First-principles data

Ba1 Bi1 Mo1 O6 (P312, No. 149) (constrained to the BaMoSbO₆ lattice) was studied in r2SCAN, where its density of states within about 0.2 eV of the Fermi level equals 0.309 states/eV per atom.

Mn2PdNiSb2 (R3m) (-1% biaxial strain in the (0001) plane) was studied in PBEsol, where its density of states within about 0.2 eV of the Fermi level equals 0.255 states/eV per atom, its spin polarisation near the Fermi level equals 82.61 %, its largest spin moment on one atom equals 3.756 μB, its energy relative to the unstrained cell equals 2.017 meV/atom and its mean in-plane stress, positive in tension equals -1.830 GPa.

LuGeSi (Cmcm) was studied in PBEsol, where its volume equals 18.6 Å³/atom.

Mg3MnO4 (Cmmm) was studied in PBEsol (remark: not the ground state), where its lowest optical phonon at the zone centre (negative if imaginary) equals 155.2 cm⁻¹.

Within r²SCAN+D3(BJ), S5 Se3 Ta1 W3 (Cm, No. 8) (under biaxial strain of -1% in the (100) plane) is found to have a volume of 18.9 Å³/atom.

Within r2SCAN, LiAu4 (Immm) is found to have a density of states within about 0.2 eV of the Fermi level of 0.271 states/eV per atom.

As1 Nb1 Sn1 (P4/nmm, No. 129) was studied in SevenNet-l3i5 (machine-learned potential), where its lowest optical phonon at the zone centre (negative if imaginary) equals 65.98 cm⁻¹.

Al1 Co1 Li1 Nb1 (F-43m, No. 216) ([110] axis strained uniaxially by -1.6%) was studied in PBEsol, where its onset of strong absorption (10 per μm) equals 1.231 eV, its reflectance at 589 nm equals 67.57 %, its refractive index at 589 nm equals 5.361, its extinction coefficient at 589 nm equals 5.066, its refractive index at 193 nm equals 1.692 and its extinction coefficient at 193 nm equals 2.523.

Al5 Cu1 Ti4 (P4/mmm, No. 123) was studied in EAM (force field), where its elastic constant C44 equals 31.21 GPa, its Poisson's ratio (Hill average) equals 0.345, its longitudinal speed of sound in a polycrystal equals 5.320 km/s, its transverse speed of sound in a polycrystal equals 2.590 km/s and its elastic Debye temperature equals 337.9 K.

Ni2 Si1 V1 (P2₁/m, No. 11) was studied in r2SCAN, where its shortest distance from Ni to its first shell of neighbours equals 2.253 Å and its longest distance from Ni to its first shell of neighbours equals 2.789 Å.

Within HSE06, Cu1 Ga1 O3 S1 Sr2 (P4/nmm, No. 129) (+3.6% shear deformation between [001] and [110]) is found to have a mean distance to the nearest neighbour of 2.179 Å, a shortest distance from O to its first shell of neighbours of 1.874 Å and a longest distance from O to its first shell of neighbours of 1.974 Å.

Within HSE06, C1 Ga1 Hf3 (Pm-3m, No. 221) is found to have a lowest optical phonon at the zone centre (negative if imaginary) of 105.2 cm⁻¹.

Within r2SCAN, Ba2LuRuO6 (Fm-3m) is found to have a volume of 14.3 Å³/atom. Experiment gives it a volume of 14.15 Å³/atom (diffraction).

Ba1 Cd1 Se4 Ti1 (P2₁/m, No. 11) ((100) in-plane biaxial strain of +2%, no out-of-plane cell relaxation) was studied in EV93 (remark: doubtful), where its electron effective mass equals 2.95 m_e.

C2H6Cl5TaS (Cmc21) was studied in DSH, where its calculated band gap equals 5.10 eV.

Hf1 Lu1 N1 O2 (Imma, No. 74) was studied in TASK, where its median energy of the optical transitions equals 8.637 eV.